Calculated properties

PBE gives a nanosheet of As3 Bi1 Se2 Te4 a calculated energy band gap of 0.58 eV. PBE predicts that Lu1 Na1 S2 in R$\bar{3}$m, #166 (same cell size and shape as NaSmS$_2$) has a calculated energy band gap of 2.41 eV. optB88-vdW gives Bi1 Br1 W1 in P$\bar{6}$m2, #187 a calculated energy band gap of 0.00 eV. PET-OMat-S (machine-learned potential) gives Ag1 Au1 Mg6 in P4/mmm, #123 a mean atomic volume of 19.8 Å³ per atom. PBEsol gives Sn3 Zr5 in P6$_3$/mcm, #193 a B$_0$ of 114 GPa. PBE gives Mg1 O1 in P6$_3$mc, #186 a mean atomic volume of 12.2 Å³ per atom. When Mg1 O1 (Fm-3m) is measured, the volume is 9.34 Å³/atom (296 K, diffraction). LDA predicts that NiTiSb in F-43m has a mean atomic volume of 16.3 Å³ per atom. In the lab, NiTiSb (F-43m) shows a volume of 16.92 Å³/atom (diffraction). PBE gives ordered Mg$_{0.5}$Zn$_{0.5}$GeO$_3$ in Cm, #8 (same cell size and shape as MgZnSi$_2$O$_6$) a calculated min. direct gap of 1.853 eV. PET-OMat-S (machine-learned potential) predicts that O3 W1 in Pm$\bar{3}$m, #221 (biaxial ε$_∥$ = +1.6%, (001) plane) has a lowest zone-centre optic mode frequency (negative when imaginary) of -99.55 cm^-1. PBEsol predicts that C2 Si1 Zr1 in P3m1, #156 has a formation enthalpy of -0.05 eV per atom. HSE06 predicts that a sheet of MnBr2 has a valence band maximum below the vacuum level of 7.32 eV. r2SCAN predicts that Cr2 N2 Nb1 W1 in P4/nmm, #129 ((100) biaxial strain, ε$_∥$ = +1.5%, ε$_⊥$ = 0) has an electronic density of states near the Fermi level (within about 0.4 eV) of 0.399 states/eV per atom, an energy difference ΔE with respect to the unstrained lattice of 10.45 meV/atom and a mean biaxial stress (tension positive) of 9.912 GPa.